Calculated properties

compound, space group, method, volume [Å³/atom], observed
Ba₃SrPa₂N₆, C2/m, r2SCAN meta-GGA, 19.0, -
BiCuIn₄Se₈, R3m, r²SCAN+rVV10, 26.1, -
C₁₁H₁₄N₃O₅P, P1̄, r²SCAN+rVV10, 9.4, -
Sc₁₂Co₆Zn, Im3̄, r2SCAN meta-GGA, 18.8, -
K10Be4O9, P-1, r2SCAN meta-GGA, 16.1, -
Bi₂AmO₄I, P4/mmm, r2SCAN meta-GGA, 19.1, -
Sr2Ag3AuSn4, P-4m2, r2SCAN meta-GGA, 25.4, -
K2Hf(OH)6, R-3, r²SCAN+rVV10, 10.5, -
Ti₄SnTe₈, F4̄3m, r²SCAN+rVV10, 28.6, -
chromium(III) vanadate (CrVO₄), P2/c, r²SCAN+U, 9.6, CrVO4 (Cmcm): volume 11.38 Å³/atom (diffraction)
YPd₂Sb, Fm3̄m, r2SCAN meta-GGA, 19.4, -
NaLuO2, R-3m, r2SCAN meta-GGA, 13.1, -
TlCu2F8, I422, r2SCAN meta-GGA, 12.8, -
CaRu₄Sn₆, I4̄2m, r2SCAN meta-GGA, 21.2, -
La₂Rh₄Sn₃Ge, P4̄m2, r2SCAN meta-GGA, 21.1, -
Sc₈PSe₃S₃, R3̄m, r2SCAN meta-GGA, 19.9, -